DFT results

Within HISS+SOC, Cs2AuAs (Cmcm) (pressurized to 4 GPa) is found to have a theoretical minimum direct band gap of 1.405 eV. Zn3Cd2In2S8 (F222) (-3.6% biaxial strain parallel to (001), zero out-of-plane strain) was studied in DFT-r2SCAN, where its theoretical minimum direct band gap equals 1.926 eV. Within M06-SX, MgHgZnSe3 (Pmm2) is found to have a theoretical minimum direct band gap of 1.638 eV. Cd3HgS4 (R3m) was studied in DFT-HSE06, where its theoretical minimum direct band gap equals 1.443 eV. Within rev-vdW-DF2, BaSrPb4Te6 (C2/m) (uniaxial strain ε = -2.4% along [010]) is found to have a theoretical minimum direct band gap of 1.189 eV. CaZrTi2O7 (C2) was studied in DFT-HSE06, where its theoretical minimum direct band gap equals 5.556 eV and its directionally averaged hole effective mass (harmonic mean) equals 2.144 m0. Within r²SCAN+SOC, InGa2Al3As4Sb2 (Cm) (uniaxial strain ε = -1.5% along [100]) is found to have a theoretical minimum direct band gap of 0.410 eV. Within DFT-r2SCAN, NaGaSn (P63/mmc) is found to have a theoretical minimum direct band gap of 0.279 eV. ZnIn2Se4 (R3m) was studied in HSEsol, where its theoretical minimum direct band gap equals 0.695 eV. When ZnIn2Se4 (alloy, I-42m) is measured, the smallest direct gap is 1.82 eV. Li2GeN2 (I4/mmm) was studied in DFT (LDA), where its theoretical minimum direct band gap equals 2.150 eV. As3SbSe2Te4 (R3m) was studied in HISS, where its theoretical minimum direct band gap equals 0.515 eV. Within M06, ScInAl2N4 (P2/m) (+2% biaxial strain in the (001) plane) is found to have a theoretical minimum direct band gap of 3.712 eV.